Simulation summary

formula; space group; system; method; remark; result; measured
Pb₅S₂Se₂Te; #8; Sb_Pb center (next to 3 S and 3 Se), 1 in 15; DFT-HSE06; -; substitutional energy 1.60 eV; -
CrFe₃Sb₄; #164; (101̄0)-oriented surface, 3.4 Å film; HSEsol; -; work function 4.54 eV; -
Sc₄SeS₂; #166; Va_Sc⁰ center (3-fold site), 28-atom cell; WC; -; near-Fermi-level density of states (DOS, window half-width ≈ 0.4 eV) 0.679 states/eV per atom; -
Sn₄GeSe₁₀; #164; Va_Se⁰ center (site 5 of 5), 45-atom cell, from the pure elements; HSE06+D3(BJ); doubtful: it includes the strain energy of another functional's geometry; E_form 1.66 eV; -
Pb₂Sn₈Se₅Te₅; #1; Va_Pb⁰ center (next to 5 Se and 1 Te), 40-atom cell, from the pure elements; r2SCAN+rVV10; doubtful: it includes the strain energy of another functional's geometry; E_form 1.20 eV; -
SnGe₂; #141; (001)-oriented surface, 4.5 Å film, hydrogen-capped; DFT-HSE06; -; valence band maximum below the vacuum level 5.60 eV; -
Pt₂Cu; #156; Au_Cu center (next to 3 Cu and 9 Pt), 1 in 12; DFT-HSE06; -; near-Fermi-level density of states (DOS, window half-width ≈ 0.4 eV) 0.515 states/eV per atom; -
SrCa2As2P; Amm2; -; DFT-PBEsol; -; ΔE_f -1.08 eV per atom; -
Ti5Ni7; P-3m1; (10-10) surface, 4.1 Å film; DFT-r2SCAN; -; work function 4.12 eV; -
Mg5Ni3O8; R-3m; -; DFT-PBEsol; -; maximum spin magnetic moment on a single atom 1.542 μ_B; -
Mg₃Pb₃S₄Se₂; #5; Se_S⁰ center (3-fold site), 36-atom cell, from the pure elements; rev-vdW-DF2; doubtful: it includes the strain energy of another functional's geometry; E_form 0.38 eV; -
η-Mn₃N₂; -; (101)-oriented surface, 10.9 Å film; DFT-r2SCAN; not the ground state; surface energy 1.82 J m-2; -
Ga₂Al₂P₃As; #6; Gaᵢ⁰ center, 32-atom cell; DFT-HSE06; -; "calculated largest energy gap near the Fermi level 1.066 eV; calculated occupied-unoccupied gap 0.000 eV"; -
KOsOCl₄; -; Ca_K center in a sheet, 1 in 4; DFT-PBEsol; -; work function 6.55 eV; -
W₂Ru₂CoPdSi₆; #42; -; DFT-PBEsol; -; "near-Fermi-level density of states (DOS, window half-width ≈ 0.4 eV) 0.362 states/eV per atom; enthalpy of mixing ΔH_mix from the Pmm2 end members WRuCoSi₃ and WRuPdSi₃ -9.581 meV per atom"; -
HgZn₃S₃Te; #156; P_S center (next to 3 Hg and 1 Zn), 1 in 12; r2SCAN+D3(BJ); doubtful: the moment doesn't fit the electron count, so bands are partly filled on this k-mesh; "calculated largest energy gap near the Fermi level 0.557 eV; calculated occupied-unoccupied gap 0.000 eV"; -
CrNbCN; P4/mmm; O substituting for N, 1 in 8; DFT-HSE06; -; "near-Fermi-level density of states (DOS, window half-width ≈ 0.4 eV) 0.259 states/eV per atom; total magnetic moment per cell 0.000 μ_B; maximum spin magnetic moment on a single atom 2.919 μ_B"; -
Sc₅In₂Al; #139; (100)-oriented surface, 8.9 Å film; r2SCAN+D3(BJ)-ATM; -; surface energy 1.30 J m-2; -
A15 Ta3Au; Pm-3n; Ag substituting for Au, 1 in 8; SG4; doubtful: it includes the strain energy of another functional's geometry; substitutional energy 1.18 eV; -
Zr₂TaGe₂; #127; (100)-oriented surface, 10.4 Å film; DFT-PBEsol; -; work function 3.88 eV; -
InGeTe₃; #11; -; MACE-MPA-0 (machine-learned potential); doubtful: it relaxed to a cell whose proportions differ from the given one's by over 8%; frequency of the lowest Γ-point optical mode (negative values denote imaginary frequencies) 13.19 cm⁻¹; -
Pt₄Ni₄Ga; #139; (110)-oriented surface, 11.1 Å film; GAM; -; total magnetic moment per atom 0.36 μB per atom; -
Y₃Ni₂CuAl₃; #189; (101̄0)-oriented surface, 6.0 Å film; DFT-r2SCAN; -; "average nearest-neighbor distance 2.623 Å; separation of the film's two opposite outermost atomic planes 4.716 Å; minimum interatomic distance 2.535 Å"; -
Al7As5Sb2; I-4m2; Se substituting for Sb, 1 in 4; DFT-r2SCAN; -; "cell length a 4.085 Å; c 40.66 Å; ⟨d_NN⟩ (dopant site, 4-fold coordination) 2.562 Å; ΔV_atom/V_atom -1.696 %"; -
SrIn₈; #139; -; PET-OMAD-S (machine-learned potential); doubtful: it relaxed to a cell whose proportions differ from the given one's by over 8%; V/N 26.5 Å³ per atom; -
orthorhombic AgCNS; -; Au_Ag center, 1 in 8; DFT-PBEsol; doubtful: the cell isn't fully relaxed; "calculated largest energy gap near the Fermi level 2.260 eV; calculated occupied-unoccupied gap 2.260 eV"; AgCNS (C2/c): band gap 3.4 eV (powder, nanostructure, diffuse reflectance)
ScGa; #63; -; DFT-PBEsol; -; V/N 19.4 Å³ per atom; volume 19.98 Å³/atom (diffraction)
HfTi₂C₂N; #156; (112̄0)-oriented surface, 4.7 Å film; DFT-PBEsol; -; near-Fermi-level density of states (DOS, window half-width ≈ 0.2 eV) 0.460 states/eV per atom; -
HfTi₅Rh₈In₂; #10; -; HISS; doubtful: it includes the strain energy of another functional's geometry; enthalpy of mixing ΔH_mix from the R3̄m end members Hf₃Rh₄In and Ti₃Rh₄In 12.8 meV per atom; -
Cd₆SSe₂Te₃; #115; Va_Cd⁰ center (site 1 of 3), 24-atom cell; TM; doubtful: the cell, or its vacuum, may be too small for this result; "calculated largest energy gap near the Fermi level 0.987 eV; calculated occupied-unoccupied gap 0.987 eV"; -
ScInGe₂O₇; #5; Ca_Sc center, 1 in 4; DFT-HSE06; -; "calculated largest energy gap near the Fermi level 3.760 eV; calculated occupied-unoccupied gap 0.328 eV; total magnetic moment per cell 1 μ_B; maximum spin magnetic moment on a single atom 0.282 μ_B"; -
SnSSe; #15; 2D form, 3 layers; HSE06+D3; -; cleaving energy 0.22 J m-2; -